Simulation summary

We ran DFT-PBEsol on TiFePd₃Ni₃ [P-4m2] (with the lattice vectors of MnFePd₃Ni₃) and found that its computed band gap is 0.0 eV.

We ran SCAN on YNbO₄ [P-4m2] (at a pressure of 10 GPa) (remark: doubtful) and found that its mean electron mass is 0.67 m_e.

When Cu₃TaAs₂I₂ [Cmm2] (at a pressure of 6 GPa) is calculated with PET-MAD-S 1.6 (machine-learned potential) (remark: without LO-TO splitting), the top optical phonon is 288 cm-1.

We ran PW91 on L12 LuAl3 [Pm-3m] (remark: doubtful) and found that its mean Fermi velocity is 6.966 10⁵ m/s.

We ran PET-OMat-S (machine-learned potential) on ZrSnS₄ [Cmmm] (remark: without LO-TO splitting) and found that its top optical phonon is 364 cm-1.

When an ultrathin sheet of Bi₂Sb₂SeTe₅ is calculated with DFT-PBEsol, the lattice constant a is 4.246 Å, the lattice constant b is 7.354 Å, the mean distance to the nearest neighbour is 2.942 Å and the height between the outermost atoms is 7.494 Å.

We ran DFT-PBEsol on NbW₂Mo [Cmm2] ((010) in-plane biaxial strain of -1%) and found that its longest distance from W to its first shell of neighbours is 3.214 Å and its strain normal to the (010) plane is 0.920 %.

We ran DFT (LDA) on Ni4AuCuSn2 [R-3m] and found that its density of states within about 0.2 eV of the Fermi level is 0.543 states/eV per atom.

When Co₂BiNO₆ [Cmcm] is calculated with PBE+U, the largest spin moment on one atom is 2.680 μB.

When W3Mo3Co7 [R3m] is calculated with MACE-MPA-0 (machine-learned potential), the elastic constant C44 is 84.89 GPa.

When YSc₂InN₄ [R-3m] (-3.6% axial strain in the [0001] direction) is calculated with DFT-r2SCAN, the computed band gap is 1.1 eV.

We ran DFT-r2SCAN on IrPtSi2 [Pmn21] (-0.75% uniaxial strain along [010]) and found that its computed band gap is 0.0 eV.

We ran DFT-PBE on tetragonal SiS₂ (-1.5% axial strain in the [100] direction) and found that its computed band gap is 3.0 eV.

When L12 Pd₃Fe [Pm-3m] is calculated with LAK, the net moment is 1.1 μB/atom. Measurements on Pd3Fe (Pm-3m) find a saturation moment per atom of 1.147 μB (experimental moment per unit cell).

When Ta3Ru8Al [R3m] is calculated with SevenNet-0 (machine-learned potential) (remark: without LO-TO splitting), the top optical phonon is 366 cm-1.

We ran DFT-r2SCAN on 4H-SiC [P63mc] (started as P63mc (form 2)) and found that its energy of formation is -0.4 eV/atom. As measured, SiC (P63mc) has a formation enthalpy of -66.6 kJ/mol (4H).

We ran DFT-PBEsol on Na₃LiNb₄O₁₂ [C2] ((001) in-plane biaxial strain of -0.75%) (remark: doubtful) and found that its mean electron mass is 3.19 m_e.

We ran DFT-PBEsol on Fe₂GeS₂Se [Pc] and found that its mean electron mass is 1.11 m_e.

We ran DFT-PBE on MgZnIn₄O₈ [F-43m] and found that its computed band gap is 1.5 eV.

When Co₂GaAlO₅ [P6₃/mmc] is calculated with PBE+U, the computed gap between filled and empty bands at the mesh's k-points, which can be wider than the band gap (0 if under 0.1 eV) is 1.17 eV.

When In₄Al₂NSb₅ [P3m1] is calculated with DFT-PBEsol, the density is 5.365 g/cm³, the mean distance to the nearest neighbour is 2.560 Å, the lattice constant a is 4.355 Å, the lattice constant c is 21.41 Å and the mean distance from the Al site to its first shell of neighbours is 2.499 Å.

When Gd₃Pt₅Pd₂As₄ [C2/m] is calculated with PBE+U, the energy of formation is -0.9 eV/atom.

When GaAl₃N₄ [P3m1] ((0001) in-plane biaxial strain of -1.5%) is calculated with GW (G0W0@PBEsol), the computed smallest direct gap is 4.893 eV. Experimentally, Al0.75Ga0.25N (alloy, wurtzite, P63mc) has a band gap of 5.25 eV (film, 300 K, deep-UV photoluminescence).

When SnGe [F222] ((100) in-plane biaxial strain of -1.2%) is calculated with PET-MAD-S 1.6 (machine-learned potential), the volume is 23 Å³/atom.

When Fe₂B [I4/mcm] (spin-restricted) is calculated with DFT (LDA), the volume is 8 Å³/atom. Experimentally, Fe2B (I4/mcm) has a volume of 9.24 Å³/atom (diffraction).

We ran DFT-PBE on NbSiC2 [P63mc] and found that its volume is 12 Å³/atom.

When a sheet of CoNiO4 is calculated with WC, the work function is 7.8 eV.

When AuAlTe₂ [R-3m] is calculated with DFT-r2SCAN, the density of states within about 0.2 eV of the Fermi level is 0.399 states/eV per atom and the mean Fermi velocity is 7.006 10⁵ m/s.

We ran GLLB-SC on Ga₃P₂As [Cc] (-3% equibiaxial strain in (001), other strain components zero) (remark: doubtful) and found that its mean electron mass is 0.38 m_e.

We ran PBE+D3(BJ) on ZnPb3O4 [I4mm] and found that its energy of formation is -1.1 eV/atom.

We ran HSE06@PBE on a sheet of GaS and found that its ionization energy is 6.8 eV.

When YTe [F-43m] is calculated with DFT-r2SCAN, the density of states within about 0.2 eV of the Fermi level is 0.610 states/eV per atom, the mean Fermi velocity is 5.047 10⁵ m/s and the energy relative to the P-6m2 structure is 396.2 meV/atom.